Compound; Symmetry; System; Theory; Mean atomic volume [Å3/atom]; measured
LuRh4Zn3; Cmmm; -; PBE; 15; -
GaNi2Ta; Fm-3m; -; PBE; 13; volume = 13.05 Å³/atom (diffraction)
EuN5Ta4; P63/mmc; -; r2SCAN; 11; -
F3W; P63/mcm; no spin; r2SCAN+rVV10; 13; -
Ba2Pt; R-3m; -; r2SCAN; 46; -
As2MnS2Se2; C2/c; -; r2SCAN+rVV10; 23; -
CrFeH2O4; P21; -; r2SCAN+U; 8; -
F6SiSr; R-3; -; PBE; 17; -
LaTiTaO6; P312; -; PBE; 14; -
AuO2Rb; C2/c; -; r2SCANh; 22; AuO2Rb (Cmcm): volume = 20.89 Å³/atom (diffraction)
KBaOs2O6; Fm-3m; -; r2SCAN; 12; -
Rb2SnO3; Cmc21; -; PBE; 20; -